DFT results

Na2Ba2UO2S4 (P-1), +1.2% uniaxial strain along [001]
functional: HSE06
volume per atom: 23.6 Å3/atom
lab value: unstrained Na2Ba2UO2S4 (P-1): volume 22.92 Å³/atom (100 K, diffraction)

Pd3Cu2In2 (C2/m)
functional: PET-OMat-S (machine-learned potential)
volume per atom: 15.9 Å3/atom

BeRuSi (I4mm)
functional: r²SCAN
volume per atom: 11.1 Å3/atom

Hg3Zn2Se5 (Cm), under uniaxial strain of +3% in the [100] direction
functional: Stillinger-Weber (force field)
volume per atom: 26.2 Å3/atom

Ta6FeSb2 (P-62m)
functional: r2SCAN-L
volume per atom: 18.0 Å3/atom

BaCuGa3 (I4mm)
functional: PET-OMat-S (machine-learned potential)
volume per atom: 22.0 Å3/atom

CdMg5S5Se (P3m1)
functional: HSE06
volume per atom: 23.7 Å3/atom

C8H4N2 (P21/c)
functional: PET-OMat-S+D3(BJ) (machine-learned potential)
volume per atom: 10.9 Å3/atom
lab value: volume 11.77 Å³/atom (293 K, diffraction)